Simulation summary

As measured, unstrained GaAs (F-43m) has a volume of 22.59 Å³/atom (diffraction). At the PET-OMat-S (machine-learned potential) level, gallium(III) arsenide (-1.5% equibiaxial strain in (001)) shows a volume of 23.4 Å³/atom. At the GGA-PBEsol level, Mg4SSeTe2 in P-42m (+1% equibiaxial strain in (001)) shows a volume of 28.6 Å³/atom.